{"compound": "Ni0.25Mg0.75TiO3", "space_group": "R-3", "system": "random alloy", "method": "r2SCAN+U", "volume [Å³ per atom]": 10}
{"compound": "cubic Mn23C6", "space_group": "Fm-3m, no. 225", "method": "r2SCAN meta-GGA", "volume [Å³ per atom]": 10, "experimental value": "volume 10.25 Å³/atom (298 K, diffraction)"}
{"compound": "Ge0.625Fe0.375Se2", "space_group": "I-42d, no. 122", "system": "randomly mixed alloy", "method": "r2SCAN+rVV10", "volume [Å³ per atom]": 25}
{"compound": "Cd0.75Pb0.25S", "space_group": "P63mc", "system": "random alloy", "method": "r2SCAN+rVV10", "remark": "The cell didn't keep the structure that is given, since its atoms moved up to 1.5 Å from their sites, so its values are those of a distorted form", "volume [Å³ per atom]": 26}
{"compound": "tetragonal ScHfN2", "space_group": "P4/mmm, no. 123", "method": "r2SCAN meta-GGA", "volume [Å³ per atom]": 11}
{"compound": "Ni2Si0.625Ge0.375O4", "space_group": "Fd-3m, no. 227", "system": "randomly mixed alloy", "method": "r2SCAN+U", "volume [Å³ per atom]": 10}
{"compound": "ZnSn0.625Si0.375As2", "space_group": "I-42d, no. 122", "system": "randomly mixed alloy", "method": "r2SCAN+rVV10", "volume [Å³ per atom]": 24}
{"compound": "Ti5Ge2.25Si0.75", "space_group": "P63/mcm", "system": "random alloy", "method": "r2SCAN meta-GGA", "volume [Å³ per atom]": 16}
{"compound": "(Fe0.25In0.75)2O3", "space_group": "R-3c, no. 167", "system": "randomly mixed alloy", "method": "r2SCAN+U", "volume [Å³ per atom]": 12}
{"compound": "TaWTe4", "space_group": "Cm", "method": "r2SCAN+rVV10", "volume [Å³ per atom]": 26}
{"compound": "CaV1.25Sc0.75O4", "space_group": "P21/c", "system": "random alloy", "method": "r2SCAN+U", "volume [Å³ per atom]": 11}
{"compound": "Ti1.25Sc3.75Ge3", "space_group": "P63/mcm", "system": "random alloy", "method": "r2SCAN meta-GGA", "volume [Å³ per atom]": 19}
{"compound": "ternary skutterudite Ge3Ir2S3", "method": "r2SCAN meta-GGA", "volume [Å³ per atom]": 18}
{"compound": "cubic Sc2O3", "method": "r2SCAN meta-GGA", "volume [Å³ per atom]": 12, "experimental value": "volume 11.89 Å³/atom (296 K, diffraction)"}
{"compound": "Au0.492Al0.508", "space_group": "Fm-3m, no. 225", "system": "randomly mixed alloy", "method": "r2SCAN meta-GGA", "remark": "The cell didn't keep the structure that is given, since its atoms moved up to 2.1 Å from their sites and it was strained by 7%, so its values are those of a distorted form", "volume [Å³ per atom]": 18}
{"compound": "W0.641Sn0.359S2", "space_group": "R3m, no. 160", "system": "randomly mixed alloy", "method": "r2SCAN+rVV10", "remark": "The semilocal gap was 0.05 eV narrower at other k-points than at the end members' valleys, so the gap is too wide by about that", "volume [Å³ per atom]": 20}